Calculated properties

According to r²SCAN-L, substitutional Ca on the Sr site (5-fold site) in Sr₅O₄ (space group I4/m, tetragonal) (on 1 of 20 sublattice sites) has a computed maximum bandgap in the neighbourhood of the Fermi energy of 1.850 eV and a computed energy of the lowest unoccupied state relative to the highest occupied state of 0.088 eV.

According to r²SCAN, substitutional vanadium on the Ta site in M'-type LuTaO₄ (on 1 of 4 sublattice sites) has a computed maximum bandgap in the neighbourhood of the Fermi energy of 2.611 eV and a computed energy of the lowest unoccupied state relative to the highest occupied state of 2.611 eV.

At the PBEsol level, a neutral Rb-on-Ag antisite defect in Rb₅AgSb₂ (space group R-3m, rhombohedral) (32-site supercell) (remark: doubtful) shows a computed maximum bandgap in the neighbourhood of the Fermi energy of 0.440 eV.

At the PBEsol level, substitutional Ba on the Sr site in Sr₂AsI (space group R-3m, rhombohedral) (on 1 of 14 sublattice sites) shows a computed maximum bandgap in the neighbourhood of the Fermi energy of 1.325 eV and a computed energy of the lowest unoccupied state relative to the highest occupied state of 1.325 eV.

Experimentally, MgCu2SnS4 (I-42m) has a band gap of 1.6 eV. According to DD-r²SCANH, stannite MgCu₂SnS₄ has a computed maximum bandgap in the neighbourhood of the Fermi energy of 1.667 eV and a computed energy of the lowest unoccupied state relative to the highest occupied state of 1.667 eV.

At the DD-r²SCANH level, Ba3FeO4 (space group R-3c) shows a computed maximum bandgap in the neighbourhood of the Fermi energy of 3.728 eV, a computed energy of the lowest unoccupied state relative to the highest occupied state of 3.728 eV and a highest spin magnetic moment among all atomic sites of 3.379 μ_B.

At the PBE0 level, InGaBAs3 (space group P1) shows a computed maximum bandgap in the neighbourhood of the Fermi energy of 1.272 eV and a computed energy of the lowest unoccupied state relative to the highest occupied state of 1.272 eV.

According to HSE06+D3(BJ), ordered W₀.₂₅Mo₀.₇₅S₀.₅Se₁.₅ (space group P-6m2, hexagonal) has a computed maximum bandgap in the neighbourhood of the Fermi energy of 0.921 eV and a computed energy of the lowest unoccupied state relative to the highest occupied state of 0.921 eV.

According to M08-HX, BeCd₃Zn₂Te₆ (space group P1, triclinic) has a computed maximum bandgap in the neighbourhood of the Fermi energy of 4.439 eV and a computed energy of the lowest unoccupied state relative to the highest occupied state of 4.439 eV.

At the revM11 level, substitutional Nb on the vanadium site in Y₂VO₅ (space group C2/c, monoclinic) (on 1 of 4 sublattice sites) (remark: doubtful) shows a computed maximum bandgap in the neighbourhood of the Fermi energy of 8.724 eV.

At the PBEsol level, ordered Sr₀.₅Ca₀.₅TiN₂ (space group P4mm, tetragonal) shows a computed maximum bandgap in the neighbourhood of the Fermi energy of 0.702 eV and a computed energy of the lowest unoccupied state relative to the highest occupied state of 0.702 eV.

In the lab, undoped SrBiO2Cl (Cmcm) shows a band gap of 3.5 eV (powder). According to DD-RSH-CAM, a neutral Cl interstitial in SrBiO2Cl (space group P21/m) (30-atom cell) has a computed maximum bandgap in the neighbourhood of the Fermi energy of 3.572 eV, a computed energy of the lowest unoccupied state relative to the highest occupied state of 2.333 eV, a total spin magnetic moment of the cell of 1 μ_B and a highest spin magnetic moment among all atomic sites of 0.230 μ_B.

According to mBEEF, AuSbS₂ (space group P-1, triclinic) has a computed maximum bandgap in the neighbourhood of the Fermi energy of 1.509 eV and a computed energy of the lowest unoccupied state relative to the highest occupied state of 1.509 eV.

According to HSE06, a neutral Zn interstitial in Zn3SbI3 (space group Pm) (28-atom cell) has a computed maximum bandgap in the neighbourhood of the Fermi energy of 2.074 eV and a computed energy of the lowest unoccupied state relative to the highest occupied state of 2.074 eV.

At the PBE0 level, a neutral Te vacancy in Ge₆SSe₄Te (space group P3m1, trigonal) (48-site supercell) shows a computed maximum bandgap in the neighbourhood of the Fermi energy of 0.996 eV and a computed energy of the lowest unoccupied state relative to the highest occupied state of 0.996 eV.

At the r²SCAN level, substitutional P on the Si site (site 3 of 7) in Ge₅Si₇ (space group Pm, monoclinic) (on 1 of 14 sublattice sites) shows a computed maximum bandgap in the neighbourhood of the Fermi energy of 0.361 eV and a computed energy of the lowest unoccupied state relative to the highest occupied state of 0.000 eV.

According to HISS, In₃Al₃P₅Sb (space group Cm, monoclinic) has a computed maximum bandgap in the neighbourhood of the Fermi energy of 1.913 eV and a computed energy of the lowest unoccupied state relative to the highest occupied state of 1.913 eV.

According to MGGAC, substitutional B on the Si site (site 1 of 7) in SnSi₁₃ (space group Imm2, orthorhombic) (on 1 of 26 sublattice sites) has a computed maximum bandgap in the neighbourhood of the Fermi energy of 0.700 eV and a computed energy of the lowest unoccupied state relative to the highest occupied state of 0.000 eV.

According to SOGGA, Rb₂Li₂ZrTe₄ (space group C2, monoclinic) has a computed maximum bandgap in the neighbourhood of the Fermi energy of 1.566 eV and a computed energy of the lowest unoccupied state relative to the highest occupied state of 1.566 eV.

Experimentally, Bi4Si3O12 (I-43d) has an optical gap of 4.35 eV (single crystal, transmission cut-off wavelength). According to PBE0, eulytite (Bi₄Si₃O₁₂) has a computed maximum bandgap in the neighbourhood of the Fermi energy of 6.121 eV and a computed energy of the lowest unoccupied state relative to the highest occupied state of 6.121 eV.

Experimentally, undoped Al2S3 (α, P61) has a band gap of 4.1 eV (300 K). At the HISS level, a neutral S vacancy in Al₂S₃ (space group R-3, rhombohedral) (70-site supercell) shows a computed maximum bandgap in the neighbourhood of the Fermi energy of 2.427 eV and a computed energy of the lowest unoccupied state relative to the highest occupied state of 2.427 eV.

At the HSE12s level, Rb₂ScAgF₆ (space group I4/mmm, tetragonal) shows a computed maximum bandgap in the neighbourhood of the Fermi energy of 5.587 eV and a computed energy of the lowest unoccupied state relative to the highest occupied state of 5.587 eV.

At the SCAN level, a neutral O vacancy (site 1 of 2) in YGe₂TaO₈ (space group I-4m2, tetragonal) (36-site supercell) shows a computed maximum bandgap in the neighbourhood of the Fermi energy of 2.886 eV and a computed energy of the lowest unoccupied state relative to the highest occupied state of 2.886 eV.

According to HISS, a neutral Se vacancy in AgPbSeF (space group P4/nmm, tetragonal) (32-site supercell) has a computed maximum bandgap in the neighbourhood of the Fermi energy of 1.294 eV and a computed energy of the lowest unoccupied state relative to the highest occupied state of 1.294 eV.

Measurements on undoped HfSiO4 (amorphous) find a band gap of 6.0 eV. According to r²SCAN0, substitutional Cd on the Hf site in zircon-type HfSiO₄ (on 1 of 6 sublattice sites) (remark: doubtful) has a computed maximum bandgap in the neighbourhood of the Fermi energy of 6.865 eV.

At the HSE06 level, ZrFeZn4 (space group F-43m) shows a computed maximum bandgap in the neighbourhood of the Fermi energy of 0.392 eV and a computed energy of the lowest unoccupied state relative to the highest occupied state of 0.392 eV.

At the PBEsol level, LaSc₃O₆ (space group R3, rhombohedral) shows a computed maximum bandgap in the neighbourhood of the Fermi energy of 4.258 eV and a computed energy of the lowest unoccupied state relative to the highest occupied state of 4.258 eV.

Experiment gives MgTe (phase not stated) a band gap of 3.49 eV. According to mTASK, NiAs-type MgTe (space group P63/mmc) has a computed maximum bandgap in the neighbourhood of the Fermi energy of 2.877 eV and a computed energy of the lowest unoccupied state relative to the highest occupied state of 2.877 eV.

According to PBEsol, a neutral Kr interstitial in CsPdO6I (space group P312) (27-atom cell) has a computed maximum bandgap in the neighbourhood of the Fermi energy of 1.697 eV and a computed energy of the lowest unoccupied state relative to the highest occupied state of 1.697 eV.

In the lab, undoped Ca3SiO (Imma) shows a band gap of 0.87 eV (powder, diffuse reflectance). At the TASK level, substitutional Sc on the Ca site (11-fold site) in Ca₃SiO (space group Imma, orthorhombic) (with 4.17% scandium) shows a computed maximum bandgap in the neighbourhood of the Fermi energy of 0.451 eV and a computed energy of the lowest unoccupied state relative to the highest occupied state of 0.000 eV.

At the WC level, substitutional P on the O site (4-fold site) in Ba₃MoO₆ (space group C2/m, monoclinic) (on 1 of 18 sublattice sites) shows a computed maximum bandgap in the neighbourhood of the Fermi energy of 0.610 eV and a computed energy of the lowest unoccupied state relative to the highest occupied state of 0.610 eV.

According to evGW@r²SCAN, Cl substituting for F (site 4 of 6) in MgBi2F12 (space group P-1) (1 in 24) (remark: doubtful) has a computed maximum bandgap in the neighbourhood of the Fermi energy of 6.178 eV.